Relaxed structures from a DFT study of Fe on Cd's site in CdS (F-43m)

They can include metastable forms and reference structures, such as a clean host or a free molecule. Learned potentials proposed many of the starting structures, and made any amorphous part.

A periodic cell (Cd26FeS27, charge +1, net moment 5 μB), relaxed in HSE06:
54
Lattice="-8.8163 0 8.8163 0 8.8163 8.8163 -8.8163 8.8163 0" pbc="T T T"
Cd -2.935 2.945 0.032
Cd -5.88 5.883 0.025
Cd -2.936 0.037 2.941
Cd -5.875 2.945 2.939
Cd -0.029 2.945 2.941
Cd -8.79 5.882 2.94
Cd -2.947 5.881 2.944
Cd -5.881 8.802 2.937
S -4.406 4.4 4.41
S -7.35 7.35 4.412
S -10.274 10.276 4.417
Cd -5.881 0.038 5.875
Cd -8.787 2.945 5.876
Cd -2.94 2.944 5.878
Cd -11.754 5.889 5.88
Cd -5.87 5.881 5.872
Cd -0.028 5.882 5.875
Cd -8.813 8.819 5.898
Cd -2.935 8.8 5.879
Cd -5.879 11.759 5.883
S -10.288 7.343 7.348
S -7.341 10.284 7.348
S -7.352 4.413 7.35
S -4.407 7.349 7.351
S -13.222 10.277 7.354
S -10.277 13.216 7.353
Cd -5.881 2.946 8.784
Cd -8.816 5.901 8.816
Cd -2.936 5.883 8.79
Cd -11.744 8.819 8.818
Cd -5.888 8.819 8.815
Cd -8.816 11.74 8.816
Fe -8.814 17.625 8.818
S -16.287 10.161 10.162
S -10.168 16.278 10.171
S -10.279 4.413 10.284
S -13.224 7.35 10.283
S -7.342 7.343 10.287
S -10.29 10.283 10.287
S -4.409 10.277 10.281
S -13.227 13.221 10.278
S -7.353 13.217 10.281
Cd -8.819 8.819 11.734
Cd -11.754 11.759 11.749
Cd -5.878 5.888 11.752
S -10.281 7.35 13.221
S -13.222 10.28 13.226
S -7.356 10.277 13.218
S -16.165 13.221 13.224
S -10.282 13.22 13.227
S -13.224 16.17 13.225
S -13.22 13.221 16.172
S -10.158 10.159 16.291
S -16.279 16.277 16.28

A periodic cell (Cd26FeS27, net moment 4 μB), relaxed in HSE06:
54
Lattice="-8.8163 0 8.8163 0 8.8163 8.8163 -8.8163 8.8163 0" pbc="T T T"
Cd -2.918 0.002 2.915
Cd -5.883 2.944 2.942
S -4.407 4.403 4.41
S -7.349 7.348 4.402
S -10.279 10.28 4.402
Cd -5.898 0.002 5.9
Cd -8.824 2.922 5.905
Cd -2.932 2.945 5.875
Cd -11.758 5.886 5.875
Cd -5.882 5.883 5.872
Cd -8.814 8.823 5.877
S -7.351 4.406 7.35
S -10.287 7.348 7.347
S -4.411 7.343 7.343
S -13.221 10.287 7.346
S -7.342 10.284 7.346
S -10.279 13.224 7.351
Cd -11.729 2.922 8.811
Cd -5.902 2.924 8.819
Cd -14.706 5.897 8.815
Cd -8.817 5.89 8.816
Cd -2.927 5.898 8.817
Cd -11.758 8.823 8.817
Cd -5.875 8.823 8.816
Cd -8.816 11.756 8.817
Fe -8.813 17.611 8.818
S -16.236 10.201 10.202
S -10.222 16.229 10.207
S -10.28 4.405 10.284
S -13.221 7.343 10.291
S -7.345 7.348 10.288
S -10.289 10.284 10.289
S -4.41 10.287 10.289
S -13.228 13.219 10.278
S -7.35 13.224 10.284
Cd -8.809 2.922 11.727
Cd -14.714 8.835 11.732
Cd -8.823 14.719 11.735
Cd -11.751 5.883 11.76
Cd -5.876 5.885 11.756
Cd -8.819 8.823 11.756
Cd -11.758 11.766 11.758
S -10.281 7.348 13.233
S -13.223 10.277 13.227
S -7.351 10.28 13.232
S -16.17 13.221 13.221
S -10.278 13.221 13.23
S -13.224 16.172 13.224
Cd -8.81 5.902 14.714
Cd -11.734 8.834 14.718
Cd -14.691 11.767 14.692
S -13.217 13.219 16.173
S -16.224 16.229 16.242
S -10.207 10.199 16.25

A periodic cell (Cd26FeS27, charge -2), relaxed in HSE06:
54
Lattice="-8.8163 0 8.8163 0 8.8163 8.8163 -8.8163 8.8163 0" pbc="T T T"
Fe -8.864 8.779 0.114
S -7.362 7.345 4.339
S -4.406 4.387 4.38
S -10.274 10.258 4.354
Cd -2.931 2.91 5.832
Cd -5.88 5.902 5.821
Cd -8.811 8.805 5.844
S -7.338 4.42 7.307
S -10.289 7.346 7.334
S -4.399 7.328 7.319
S -13.236 10.282 7.327
S -7.348 10.265 7.331
S -10.295 13.198 7.327
Cd -5.917 2.926 8.805
Cd -8.817 5.873 8.798
Cd -2.954 5.854 8.806
Cd -11.777 8.816 8.807
Cd -5.866 8.802 8.793
Cd -8.824 11.739 8.801
S -16.305 10.194 10.093
S -10.238 16.201 10.154
S -10.294 4.41 10.277
S -13.254 7.348 10.27
S -7.351 7.341 10.278
S -10.299 10.276 10.282
S -4.396 10.267 10.263
S -13.255 13.202 10.291
S -7.352 13.209 10.263
Cd -8.781 2.915 11.69
Cd -11.764 5.897 11.74
Cd -14.752 8.892 11.674
Cd -5.879 11.733 11.729
Cd -8.858 14.69 11.705
Cd -11.732 17.581 11.697
Cd -8.83 8.814 11.761
Cd -11.774 11.748 11.778
Cd -14.705 14.699 11.777
S -10.291 7.343 13.239
S -13.23 10.26 13.235
S -7.354 10.277 13.226
S -16.198 13.223 13.235
S -10.279 13.198 13.245
S -13.247 16.182 13.242
Cd -14.684 11.764 14.68
Cd -11.777 14.688 14.684
Cd -11.682 8.878 14.764
Cd -8.855 11.687 14.757
Cd -17.618 14.755 14.757
Cd -14.786 17.607 14.767
S -13.223 13.214 16.185
S -16.336 16.316 16.325
S -10.089 10.11 16.363
Cd -11.693 11.7 17.58
Cd -14.759 14.746 17.586

A periodic cell (Cd26FeS27, charge -1, net moment 3 μB), relaxed in HSE06:
54
Lattice="-8.8163 0 8.8163 0 8.8163 8.8163 -8.8163 8.8163 0" pbc="T T T"
Cd -2.918 0.002 2.917
Cd -5.877 2.946 2.938
Cd -8.82 5.896 2.927
S -4.408 4.406 4.409
S -7.347 7.35 4.408
S -10.285 10.278 4.412
Cd -5.897 0.002 5.899
Cd -8.819 2.925 5.896
Cd -2.939 2.947 5.877
Cd -11.755 5.881 5.877
Cd -5.876 5.887 5.875
Cd -8.815 8.821 5.88
S -7.349 4.409 7.35
S -10.285 7.344 7.347
S -4.407 7.353 7.349
S -13.219 10.276 7.349
S -7.347 10.284 7.346
S -10.28 13.221 7.351
Cd -11.739 2.927 8.816
Cd -5.893 2.928 8.815
Cd -14.703 5.895 8.816
Cd -8.817 5.887 8.816
Cd -2.93 5.896 8.816
Cd -11.748 8.822 8.819
Cd -5.885 8.822 8.813
Cd -8.816 11.755 8.816
Fe -8.814 17.624 8.818
S -16.252 10.218 10.19
S -10.204 16.223 10.199
S -10.281 4.408 10.284
S -7.346 7.344 10.287
S -13.222 7.351 10.285
S -10.284 10.284 10.288
S -4.41 10.276 10.284
S -13.227 13.219 10.283
S -7.35 13.221 10.284
Cd -8.814 2.925 11.737
Cd -14.716 8.836 11.732
Cd -11.756 5.887 11.758
Cd -5.878 5.882 11.756
Cd -8.818 8.822 11.752
Cd -11.758 11.76 11.758
S -10.283 7.351 13.227
S -13.224 10.278 13.226
S -7.346 10.278 13.223
S -16.167 13.218 13.222
S -10.279 13.218 13.229
S -13.223 16.166 13.226
Cd -8.812 5.897 14.706
Cd -11.732 8.838 14.717
Cd -14.691 11.76 14.691
S -13.22 13.218 16.169
S -10.192 10.215 16.262
S -16.243 16.223 16.25

A periodic cell (Cd26FeS27, charge +3, net moment 1 μB), relaxed in HSE06 with forces of up to 0.11 eV/Å left:
54
Lattice="-8.8163 0 8.8163 0 8.8163 8.8163 -8.8163 8.8163 0" pbc="T T T"
Cd -2.927 0.022 2.941
Cd -5.874 2.965 2.942
Cd -8.816 5.89 2.938
Cd -5.9 8.812 2.919
Cd -8.82 11.731 2.922
S -4.406 4.43 4.411
S -7.359 7.354 4.418
S -10.288 10.286 4.416
Cd -5.883 0.014 5.872
Cd -2.946 2.967 5.878
Cd -5.885 5.891 5.883
Cd -8.822 8.831 5.888
S -13.237 10.289 7.343
S -7.359 4.4 7.353
S -10.293 7.344 7.35
S -4.404 7.35 7.358
S -7.343 10.289 7.36
S -10.285 13.237 7.353
Cd -11.72 2.918 8.808
Cd -5.916 2.916 8.81
Cd -8.819 5.893 8.82
Cd -2.932 5.894 8.819
Cd -11.755 8.829 8.804
Cd -5.878 8.831 8.828
Cd -8.815 11.766 8.812
S -16.264 10.157 10.2
S -10.194 16.273 10.2
S -10.276 4.401 10.285
S -13.219 7.345 10.283
S -7.335 7.343 10.285
S -10.287 10.287 10.283
S -4.4 10.293 10.297
S -13.234 13.213 10.272
S -7.344 13.232 10.291
Cd -11.748 5.894 11.75
Cd -8.808 8.825 11.735
Cd -11.762 11.752 11.748
Cd -5.88 5.876 11.754
S -10.266 7.356 13.225
S -13.223 10.258 13.226
S -7.349 10.283 13.227
S -16.169 13.209 13.221
S -10.281 13.211 13.229
S -13.223 16.168 13.219
Cd -8.813 5.887 14.693
Cd -11.727 8.819 14.714
Cd -8.824 11.729 14.716
Cd -14.684 11.752 14.686
Cd -11.756 14.696 14.688
S -13.213 13.212 16.176
S -10.204 10.179 16.273
S -16.23 16.251 16.254
Cd -14.698 14.707 17.619
Fe -17.626 17.609 17.613

A periodic cell (Cd26FeS27, charge -2, net moment 4 μB), relaxed in HSE06:
54
Lattice="-8.8163 0 8.8163 0 8.8163 8.8163 -8.8163 8.8163 0" pbc="T T T"
Cd -5.878 2.944 2.938
Cd -8.821 5.899 2.924
Cd -2.941 5.883 2.941
Cd -11.733 8.816 2.918
S -4.408 4.404 4.409
S -7.345 7.351 4.409
S -10.283 10.279 4.413
Cd -5.899 0 5.898
Cd -2.939 2.945 5.877
Cd -11.756 5.879 5.877
Cd -5.875 5.884 5.875
Cd -8.814 8.82 5.882
S -7.347 4.408 7.348
S -10.285 7.343 7.348
S -4.408 7.351 7.347
S -13.219 10.278 7.348
S -7.346 10.285 7.348
S -10.282 13.22 7.349
Cd -11.738 2.924 8.813
Cd -5.893 2.924 8.818
Cd -14.707 5.899 8.814
Cd -8.816 5.883 8.816
Cd -2.924 5.899 8.819
Cd -11.751 8.82 8.818
Cd -5.882 8.82 8.814
Cd -8.817 11.757 8.816
Fe -8.814 17.626 8.818
S -16.257 10.215 10.188
S -10.199 16.231 10.197
S -10.283 4.408 10.286
S -7.346 7.343 10.287
S -13.222 7.351 10.287
S -10.285 10.284 10.287
S -4.411 10.278 10.285
S -13.225 13.221 10.28
S -7.349 13.22 10.285
Cd -14.717 8.838 11.732
Cd -17.627 11.739 11.738
Cd -5.876 5.879 11.756
Cd -8.819 8.82 11.751
Cd -11.758 11.762 11.758
S -10.286 7.35 13.225
S -13.223 10.28 13.225
S -7.347 10.279 13.222
S -16.168 13.222 13.224
S -10.279 13.221 13.227
S -13.223 16.166 13.225
Cd -8.812 5.901 14.709
Cd -11.731 8.838 14.717
Cd -8.822 11.739 14.711
Cd -14.691 11.762 14.691
S -13.221 13.221 16.171
S -10.189 10.213 16.263
S -16.248 16.231 16.253

A periodic cell (Cd26FeS27, charge +3, net moment 5 μB), relaxed in HSE06:
54
Lattice="-8.8163 0 8.8163 0 8.8163 8.8163 -8.8163 8.8163 0" pbc="T T T"
Cd -2.936 2.937 0.023
Cd -5.882 5.892 0.019
Cd -2.941 0.035 2.94
Cd -5.875 2.946 2.941
Cd -0.023 2.937 2.936
Cd -8.799 5.892 2.933
Cd -2.94 5.881 2.94
Cd -5.885 8.81 2.93
S -4.407 4.403 4.409
S -7.35 7.346 4.411
S -10.28 10.275 4.416
Cd -5.875 0.035 5.877
Cd -8.794 2.937 5.881
Cd -2.939 2.946 5.877
Cd -11.759 5.892 5.874
Cd -5.876 5.881 5.876
Cd -0.02 5.891 5.883
Cd -8.818 8.825 5.888
Cd -2.931 8.808 5.886
S -10.285 7.333 7.348
S -7.346 10.278 7.348
S -7.349 4.404 7.35
S -4.411 7.346 7.351
S -13.215 10.275 7.353
S -10.281 13.216 7.351
Cd -5.879 2.937 8.792
Cd -8.816 5.889 8.817
Cd -2.934 5.891 8.796
Cd -11.742 8.826 8.815
Cd -5.889 8.824 8.819
Cd -8.816 11.765 8.817
Fe -8.814 17.621 8.818
S -16.283 10.161 10.164
S -10.168 16.282 10.167
S -10.282 4.404 10.283
S -13.219 7.346 10.283
S -7.346 7.334 10.286
S -10.284 10.278 10.287
S -4.415 10.276 10.281
S -13.225 13.217 10.276
S -7.349 13.217 10.284
Cd -8.813 8.824 11.745
Cd -5.874 5.891 11.758
Cd -11.754 11.773 11.753
S -10.281 7.346 13.222
S -13.223 10.272 13.225
S -7.351 10.276 13.219
S -16.172 13.217 13.223
S -10.276 13.215 13.228
S -13.224 16.168 13.225
Cd -14.695 11.773 14.695
S -13.221 13.216 16.173
S -10.162 10.158 16.288
S -16.28 16.281 16.283

A periodic cell (Cd26FeS27, charge +1, net moment 5 μB), relaxed in DD-RSH-CAM with forces of up to 0.14 eV/Å left:
54
Lattice="-8.8163 0 8.8163 0 8.8163 8.8163 -8.8163 8.8163 0" pbc="T T T"
Cd -2.94 2.949 0.035
Cd -5.875 5.877 0.028
Cd -2.94 0.039 2.946
Cd -5.875 2.945 2.94
Cd -0.032 2.949 2.945
Cd -8.787 5.877 2.946
Cd -2.947 5.88 2.944
Cd -5.876 8.798 2.942
S -4.406 4.4 4.41
S -7.349 7.35 4.414
S -10.275 10.277 4.418
Cd -5.876 0.04 5.871
Cd -8.784 2.949 5.872
Cd -2.94 2.944 5.877
Cd -11.754 5.889 5.88
Cd -5.87 5.88 5.872
Cd -0.031 5.877 5.871
Cd -8.813 8.819 5.899
Cd -2.94 8.796 5.874
Cd -5.879 11.759 5.883
S -7.352 4.415 7.35
S -10.288 7.343 7.348
S -7.34 10.284 7.348
S -4.408 7.349 7.351
S -13.22 10.278 7.354
S -10.278 13.215 7.353
Cd -5.877 2.95 8.781
Cd -8.816 5.901 8.816
Cd -2.941 5.877 8.787
Cd -11.743 8.819 8.817
Cd -5.889 8.819 8.816
Cd -8.816 11.739 8.816
Fe -8.815 17.628 8.817
S -16.272 10.174 10.177
S -10.178 16.265 10.182
S -10.279 4.415 10.284
S -13.223 7.35 10.284
S -7.342 7.343 10.287
S -10.29 10.284 10.287
S -4.41 10.278 10.281
S -13.227 13.221 10.28
S -7.352 13.216 10.281
Cd -8.819 8.819 11.734
Cd -11.754 11.759 11.748
Cd -5.878 5.889 11.752
S -10.282 7.35 13.219
S -13.222 10.283 13.226
S -7.356 10.278 13.216
S -16.163 13.221 13.224
S -10.284 13.22 13.227
S -13.224 16.168 13.225
S -13.219 13.221 16.17
S -10.174 10.173 16.275
S -16.268 16.265 16.269

A periodic cell (Cd26FeS27, net moment 4 μB), relaxed in DD-RSH-CAM:
54
Lattice="-8.8163 0 8.8163 0 8.8163 8.8163 -8.8163 8.8163 0" pbc="T T T"
Cd -2.924 0.005 2.921
Cd -5.883 2.945 2.943
Cd -8.821 5.896 2.925
S -4.407 4.403 4.41
S -7.349 7.348 4.404
S -10.28 10.281 4.404
Cd -5.891 0.005 5.894
Cd -8.822 2.928 5.899
Cd -2.933 2.945 5.874
Cd -11.757 5.886 5.876
Cd -5.882 5.882 5.871
Cd -8.814 8.823 5.878
S -7.35 4.408 7.349
S -10.286 7.348 7.347
S -4.413 7.343 7.342
S -13.219 10.288 7.345
S -7.342 10.284 7.346
S -10.28 13.222 7.351
Cd -11.736 2.928 8.814
Cd -5.896 2.93 8.816
Cd -14.699 5.891 8.817
Cd -8.817 5.89 8.816
Cd -2.933 5.891 8.814
Cd -11.758 8.823 8.817
Cd -5.875 8.823 8.816
Cd -8.815 11.755 8.817
Fe -8.813 17.612 8.818
S -16.217 10.222 10.221
S -10.241 16.208 10.228
S -10.281 4.407 10.284
S -13.219 7.343 10.292
S -7.345 7.348 10.287
S -10.288 10.284 10.288
S -4.412 10.288 10.289
S -13.228 13.22 10.281
S -7.35 13.223 10.285
Cd -8.812 2.927 11.732
Cd -14.708 8.832 11.738
Cd -11.752 5.882 11.761
Cd -5.877 5.885 11.755
Cd -8.819 8.823 11.755
Cd -11.757 11.765 11.757
S -10.282 7.348 13.231
S -13.223 10.28 13.227
S -7.351 10.281 13.23
S -16.166 13.221 13.221
S -10.281 13.221 13.23
S -13.224 16.169 13.224
Cd -8.812 5.896 14.708
Cd -11.74 8.831 14.712
Cd -14.692 11.766 14.692
S -10.227 10.22 16.23
S -13.217 13.219 16.169
S -16.205 16.208 16.221

A periodic cell (Cd26FeS27, charge -1, net moment 3 μB), relaxed in DD-RSH-CAM:
54
Lattice="-8.8163 0 8.8163 0 8.8163 8.8163 -8.8163 8.8163 0" pbc="T T T"
Cd -5.877 2.94 2.941
S -4.407 4.407 4.409
S -7.347 7.349 4.398
S -10.284 10.28 4.4
Cd -8.821 2.928 5.896
Cd -2.939 2.94 5.875
Cd -11.757 5.879 5.876
Cd -5.877 5.89 5.873
Cd -14.711 8.813 5.897
Cd -8.816 8.821 5.875
S -7.342 4.406 7.344
S -10.285 7.343 7.347
S -4.4 7.348 7.347
S -13.229 10.281 7.348
S -7.346 10.285 7.346
S -10.288 13.223 7.345
Cd -11.737 2.928 8.813
Cd -5.894 2.929 8.82
Cd -14.705 5.894 8.812
Cd -8.816 5.879 8.816
Cd -2.926 5.896 8.82
Cd -11.755 8.821 8.818
Cd -5.878 8.821 8.815
Cd -8.817 11.763 8.816
Fe -8.814 17.622 8.818
S -16.234 10.231 10.213
S -10.222 16.211 10.222
S -10.288 4.406 10.29
S -13.231 7.348 10.287
S -7.346 7.344 10.288
S -10.285 10.286 10.288
S -4.402 10.281 10.286
S -13.224 13.221 10.276
S -7.343 13.223 10.289
Cd -8.811 2.928 11.736
Cd -14.715 8.837 11.732
Cd -2.921 8.813 11.735
Cd -8.822 14.71 11.741
Cd -11.756 5.89 11.758
Cd -5.876 5.88 11.757
Cd -8.817 8.821 11.758
Cd -11.758 11.762 11.758
S -10.284 7.349 13.236
S -13.223 10.273 13.226
S -7.346 10.28 13.233
S -16.172 13.221 13.224
S -10.275 13.22 13.227
S -13.223 16.169 13.225
Cd -11.732 8.837 14.718
Cd -14.691 11.761 14.691
Cd -17.627 14.712 14.709
S -10.211 10.229 16.239
S -13.222 13.22 16.174
S -16.224 16.211 16.229

A periodic cell (Cd26FeS27, charge -2), relaxed in DD-RSH-CAM:
54
Lattice="-8.8163 0 8.8163 0 8.8163 8.8163 -8.8163 8.8163 0" pbc="T T T"
S -4.406 4.391 4.381
S -7.35 7.331 4.385
S -10.281 10.27 4.382
Cd -2.933 2.928 5.847
Cd -5.876 5.871 5.848
Cd -8.816 8.808 5.856
S -7.35 4.401 7.335
S -10.29 7.346 7.334
S -4.408 7.326 7.331
S -13.226 10.286 7.334
S -7.349 10.267 7.33
S -10.287 13.208 7.335
Cd -5.909 2.913 8.811
Cd -8.817 5.886 8.799
Cd -11.764 8.818 8.803
Cd -5.879 8.804 8.796
Cd -8.824 11.734 8.8
Cd -11.756 14.682 8.809
Fe -0.067 8.804 8.871
S -16.241 10.182 10.192
S -10.249 16.198 10.229
S -10.276 4.397 10.264
S -13.23 7.342 10.272
S -7.348 7.341 10.277
S -10.297 10.276 10.28
S -4.404 10.265 10.264
S -13.246 13.21 10.282
S -7.359 13.209 10.265
Cd -8.798 2.916 11.715
Cd -11.754 5.872 11.731
Cd -14.712 8.83 11.724
Cd -8.825 8.813 11.744
Cd -5.876 11.742 11.724
Cd -8.832 14.682 11.736
Cd -11.757 17.609 11.738
Cd -5.891 5.877 11.76
Cd -11.768 11.751 11.755
S -10.29 7.336 13.213
S -13.235 10.271 13.227
S -7.353 10.28 13.208
S -16.194 13.225 13.23
S -10.295 13.209 13.235
S -13.251 16.171 13.239
Cd -8.816 5.921 14.73
Cd -11.738 8.821 14.702
Cd -5.931 8.819 14.73
Cd -8.826 11.724 14.712
Cd -14.701 11.765 14.689
Cd -11.774 14.693 14.694
S -10.207 10.178 16.231
S -13.24 13.224 16.184
S -16.281 16.286 16.267
Cd -11.73 11.727 17.605
Cd -14.746 14.735 17.615

A periodic cell (Cd26FeS27, charge +3, net moment 1 μB), relaxed in DD-RSH-CAM:
54
Lattice="-8.8163 0 8.8163 0 8.8163 8.8163 -8.8163 8.8163 0" pbc="T T T"
Cd -2.939 0.011 2.929
Cd -5.879 2.943 2.942
Cd -8.828 5.914 2.916
Cd -2.931 5.87 2.949
Cd -8.81 11.742 2.931
S -4.406 4.399 4.417
S -7.347 7.342 4.411
S -10.278 10.279 4.416
Cd -5.881 0.01 5.891
Cd -11.76 5.885 5.876
Cd -5.883 5.872 5.871
Cd -8.809 8.819 5.881
Cd -11.744 11.762 5.876
S -7.349 4.397 7.346
S -10.278 7.337 7.349
S -4.419 7.348 7.342
S -13.201 10.279 7.352
S -7.348 10.289 7.351
S -10.276 13.226 7.351
Cd -14.695 5.9 8.83
Cd -8.817 5.872 8.817
Cd -2.943 5.893 8.803
Cd -11.736 8.819 8.816
Cd -5.887 8.819 8.812
Cd -14.699 11.736 8.809
Cd -8.808 11.773 8.815
S -16.221 10.205 10.216
S -10.249 16.235 10.213
S -10.286 4.398 10.294
S -13.203 7.347 10.297
S -7.349 7.339 10.285
S -10.278 10.289 10.293
S -4.422 10.282 10.288
S -13.226 13.219 10.274
S -7.35 13.227 10.301
Cd -5.876 5.879 11.75
Cd -14.703 8.816 11.742
Cd -11.758 11.766 11.748
Cd -8.814 8.817 11.751
S -10.279 7.343 13.229
S -13.227 10.277 13.223
S -7.352 10.281 13.23
S -16.168 13.225 13.229
S -10.287 13.228 13.223
S -13.227 16.168 13.228
Cd -11.749 8.819 14.691
Cd -14.69 11.766 14.689
Cd -8.824 11.755 14.688
Cd -17.62 14.721 14.712
S -10.233 10.215 16.227
S -13.23 13.226 16.178
S -16.203 16.231 16.242
Fe -8.827 8.823 17.624
Cd -11.75 11.748 17.627

A periodic cell (Cd26FeS27, charge -2, net moment 4 μB), relaxed in DD-RSH-CAM:
54
Lattice="-8.8163 0 8.8163 0 8.8163 8.8163 -8.8163 8.8163 0" pbc="T T T"
Cd -5.878 2.938 2.939
S -4.408 4.406 4.409
S -7.346 7.35 4.398
S -10.283 10.28 4.401
Cd -8.823 2.926 5.895
Cd -2.938 2.939 5.876
Cd -5.876 5.888 5.875
Cd -8.815 8.819 5.877
S -7.343 4.405 7.344
S -10.285 7.343 7.347
S -4.398 7.349 7.346
S -13.23 10.28 7.348
S -7.345 10.286 7.347
S -10.287 13.225 7.345
Cd -11.737 2.926 8.811
Cd -5.894 2.927 8.821
Cd -14.708 5.896 8.811
Cd -8.816 5.877 8.816
Cd -2.924 5.897 8.821
Cd -11.756 8.819 8.818
Cd -5.876 8.82 8.815
Cd -8.816 11.762 8.816
Fe -8.814 17.626 8.818
S -16.234 10.231 10.212
S -10.219 16.214 10.219
S -10.288 4.404 10.29
S -13.233 7.35 10.288
S -7.345 7.343 10.287
S -10.286 10.286 10.287
S -4.4 10.28 10.286
S -13.224 13.222 10.275
S -7.344 13.225 10.289
Cd -8.81 2.927 11.738
Cd -14.716 8.839 11.733
Cd -8.823 14.713 11.741
Cd -11.734 17.626 11.734
Cd -11.756 5.888 11.757
Cd -8.818 8.819 11.756
Cd -11.758 11.762 11.758
Cd -14.692 14.695 11.757
S -10.285 7.35 13.236
S -13.223 10.275 13.226
S -7.348 10.279 13.233
S -16.172 13.222 13.225
S -10.275 13.221 13.226
S -13.223 16.171 13.225
Cd -11.732 8.839 14.717
Cd -14.691 11.762 14.692
Cd -17.626 14.714 14.709
Cd -11.757 14.695 14.692
Cd -14.714 17.626 14.714
S -10.211 10.229 16.239
S -13.222 13.221 16.175
S -16.228 16.214 16.232

A periodic cell (Cd26FeS27, charge +3, net moment 5 μB), relaxed in DD-RSH-CAM with forces of up to 0.18 eV/Å left:
54
Lattice="-8.8163 0 8.8163 0 8.8163 8.8163 -8.8163 8.8163 0" pbc="T T T"
Cd -2.938 2.939 0.025
Cd -5.88 5.891 0.018
Cd -2.944 0.033 2.944
Cd -5.875 2.945 2.941
Cd -0.024 2.939 2.94
Cd -8.8 5.89 2.934
Cd -2.939 5.881 2.941
Cd -5.883 8.809 2.931
S -4.407 4.402 4.41
S -7.35 7.345 4.412
S -10.282 10.276 4.416
Cd -5.871 0.033 5.874
Cd -8.792 2.939 5.879
Cd -2.939 2.945 5.877
Cd -11.761 5.893 5.871
Cd -5.875 5.882 5.877
Cd -0.019 5.888 5.882
Cd -8.82 8.826 5.886
Cd -2.933 8.805 5.884
S -7.348 4.404 7.349
S -10.285 7.332 7.348
S -7.346 10.277 7.348
S -10.283 13.216 7.349
S -4.412 7.345 7.35
S -13.214 10.277 7.351
Cd -5.875 2.939 8.791
Cd -8.815 5.888 8.818
Cd -2.935 5.889 8.797
Cd -11.744 8.827 8.812
Cd -5.886 8.823 8.822
Cd -8.816 11.769 8.816
Fe -8.815 17.622 8.818
S -16.267 10.177 10.18
S -10.184 16.269 10.184
S -10.283 4.404 10.285
S -13.218 7.345 10.284
S -7.346 7.332 10.287
S -10.284 10.277 10.287
S -4.416 10.277 10.283
S -13.226 13.217 10.276
S -7.348 13.216 10.285
Cd -8.811 8.823 11.748
Cd -5.872 5.891 11.76
Cd -11.755 11.777 11.752
S -10.282 7.345 13.221
S -13.223 10.272 13.225
S -7.349 10.277 13.218
S -16.172 13.217 13.222
S -10.277 13.215 13.229
S -13.224 16.167 13.225
Cd -14.696 11.777 14.694
S -13.221 13.215 16.173
S -10.18 10.174 16.271
S -16.263 16.268 16.265
